Computed values

crystal, symmetry, theory, result, experimental value
LaZn4Ag2, I4/mmm, DFT (r2SCAN), volumetric mass density 8.092 g/cm^3; avg. NN distance rNN 2.666 Å; a-axis length 6.830 Å; lattice parameter c 5.421 Å; average Zn-site bond length (9 nearest neighbors) 2.824 Å, -
monoclinic ordered Hg0.5Cd0.5Se0.75Te0.25, "Pm, No. 6", DFT-PBEsol, volumetric mass density 6.872 g/cm^3; avg. NN distance rNN 2.659 Å; a-axis length 7.168 Å; unit-cell parameter b 4.390 Å; lattice parameter c 7.607 Å; β (conventional cell) 90.04 degrees, -
Zn3Si, Cmmm, DFT (r2SCAN), volumetric mass density 6.382 g/cm^3; avg. NN distance rNN 2.679 Å; a-axis length 5.610 Å; unit-cell parameter b 7.766 Å; lattice parameter c 2.679 Å; average Zn-site bond length (12 nearest neighbors) 2.743 Å, -
tetragonal ordered Sr1.5Ca0.5Li, "P4/mmm, No. 123", DFT (r2SCAN), volumetric mass density 2.059 g/cm^3; avg. NN distance rNN 3.752 Å; a-axis length 4.219 Å; lattice parameter c 14.35 Å; average Li-site bond length (8 nearest neighbors) 3.687 Å, -
trigonal Br6LiRbTe, "P312, No. 149", DFT (r2SCAN), volumetric mass density 3.508 g/cm^3; avg. NN distance rNN 2.809 Å; a-axis length 7.046 Å; lattice parameter c 7.700 Å; average Br-site bond length (2 nearest neighbors) 2.734 Å, -
tetragonal ordered Hf0.5Zr1.5Pd, "P4mm, No. 99", DFT (r2SCAN), volumetric mass density 9.278 g/cm^3; avg. NN distance rNN 2.888 Å; a-axis length 3.317 Å; lattice parameter c 10.82 Å; average Pd-site bond length (12 nearest neighbors) 3.036 Å, -
orthorhombic cadmium metatantalate, "Imm2, No. 44", hybrid DFT (HSE06), volumetric mass density 8.210 g/cm^3; avg. NN distance rNN 1.978 Å; a-axis length 5.596 Å; unit-cell parameter b 7.661 Å; lattice parameter c 5.381 Å; average Cd-site bond length (5 nearest neighbors) 2.301 Å, -
rhombohedral BaCaGaPt, "R3m, No. 160", DFT (r2SCAN), volumetric mass density 5.485 g/cm^3; avg. NN distance rNN 2.891 Å; a-axis length 4.447 Å; lattice parameter c 23.45 Å; average Pt-site bond length (3 nearest neighbors) 2.568 Å, -
orthorhombic Ba2Bi2O5, "Ima2, No. 46", DFT-PBEsol, volumetric mass density 7.471 g/cm^3; avg. NN distance rNN 2.265 Å; a-axis length 16.15 Å; unit-cell parameter b 6.478 Å; lattice parameter c 6.567 Å; mean first-shell distance at the Bi site 2.340 Å, -
L12 Ir3V, -, DFT (r2SCAN), volumetric mass density 18.85 g/cm^3; avg. NN distance rNN 2.694 Å; a-axis length 3.809 Å; average V-site bond length (12 nearest neighbors) 2.694 Å, a = 3.812 Å (diffraction)
monoclinic GeI4In2, "C2/m, No. 12", DFT-PBEsol, volumetric mass density 5.407 g/cm^3; avg. NN distance rNN 3.053 Å; a-axis length 14.26 Å; unit-cell parameter b 4.400 Å; lattice parameter c 9.548 Å; β (conventional cell) 123.8 degrees, -
cubic AlBa2O6V, "Fm-3m, No. 225", DFT-PBEsol, volumetric mass density 6.358 g/cm^3; avg. NN distance rNN 2.085 Å; a-axis length 7.767 Å; average Ba-site bond length (12 nearest neighbors) 2.746 Å, -